Calculated properties

CoBr₂, sheet by DFT-PBEsol (remark: without LO-TO splitting) => highest zone-center phonon 218 cm⁻¹
tetragonal HfTi₃NbN₅ [I4mm, #107] by rev-vdW-DF2 => computed band gap 0.00 eV
trigonal TiO₂ [P3₂21, #154], +1.6% biaxial strain in the (0001) plane by GFN1-xTB (tight binding) (remark: doubtful) => hole mass (harmonic mean over directions) 2.429 m_e; vs observed: unstrained TiO2 (anatase, I41/amd): hole mass 0.8 m_e
monoclinic ordered Sn₀.₀₆₂₅Si₀.₄₃₇₅Ge₀.₅ [Cm, #8], -2.4% biaxial strain in the (100) plane by DFT-PBE (remark: doubtful) => energy relative to the unstrained cell 14.89 meV/atom
GeBi₂Te₄, sheet, +2% biaxial strain in its plane by DFT-PBEsol => ionization energy 5.28 eV
trigonal ordered Mg₀.₅Cd₀.₅Se [P3m1, #156], +1.5% biaxial strain in the (11-20) plane by DFT-HSE06 => computed band gap 2.13 eV
cubic Ti₄C₃N [Pm3̄m, #221] by DFT-r2SCAN => volume 9.9 Å³ per atom
SrGd2ZnSe5 [I4/mcm] by PBE+U => volume 25.5 Å³ per atom
MoPdGe [P4/nmm] by PET-MAD-S 1.6 (machine-learned potential) => volume 15.7 Å³ per atom
Bi2CuO4 [I4/mmm] by DFT-PBEsol => volume 13.5 Å³ per atom; vs observed: Bi2CuO4 (P4/ncc): volume 15.04 Å³/atom (diffraction)
orthorhombic Ba₃ZrSn₂O₉ [Cmmm, #65] by LDA+U => electron effective mass 0.31 electron masses
tetragonal CoCu₂ [I4/mmm, #139] by DFT-PBEsol => volume 11.1 Å³ per atom